DFT-PBEsol gives rock-salt InN [Fm-3m] (-0.8% uniaxial strain along [001]) an energy relative to the unstrained cell of 0.510 meV/atom and a uniaxial stress, positive in tension of -1.720 GPa.
PBE+D3(BJ) predicts that CdHgSeTe [P3m1] has a volume of 32.4 Å³ per atom.
DFT-r2SCAN predicts that rock-salt MnO [Fm-3m] (remark: not the ground state) has a volume of 11.0 Å³ per atom. Experimentally, MnO (Fm-3m) has a volume of 11.02 Å³/atom (diffraction).
optB88-vdW predicts that Sn₃SiO₈ [R3̄] (+0.5% biaxial strain in the (0001) plane) has a volume of 10.7 Å³ per atom.
DFT-PBEsol gives La₂RuAlO₆ [P4/mmm] (at 8 GPa) a density of states within about 0.2 eV of the Fermi level of 0.276 states/eV per atom.
AM05 predicts that TiNiGe2 [Pmn21] has a volume of 14.2 Å³ per atom.
DFT-PBEsol gives wurtzite SiGe (+2.4% uniaxial strain along [11-20]) a mean transverse strain of -0.453 %.
DFT (LDA) gives antimony sulfochloride [Pnma] a hole mass (harmonic mean over directions) of 0.695 m_e.
MACE-MPA-0 (machine-learned potential) predicts that BaSrTi2O6 [Fm-3m] (-2.4% biaxial strain in the (001) plane) has a volume of 12.3 Å³ per atom.
DFT-PBE predicts that Au₃Ga₃Sb₂ [Pmm2] has a lattice constant a of 4.620 Å, a lattice constant b of 8.145 Å, a lattice constant c of 5.024 Å, a density of 9.167 g/cm³ and a mean distance to the nearest neighbour of 2.634 Å.
DFT-r2SCAN predicts that HfTi₂VSi₄ [Pmm2] (at 4 GPa) has a density of states within about 0.2 eV of the Fermi level of 0.465 states/eV per atom.
DFT (LDA) gives tetragonal rutile vanadium(IV) oxide (+1% uniaxial strain along [001]) a net moment of 0.28 μB per atom.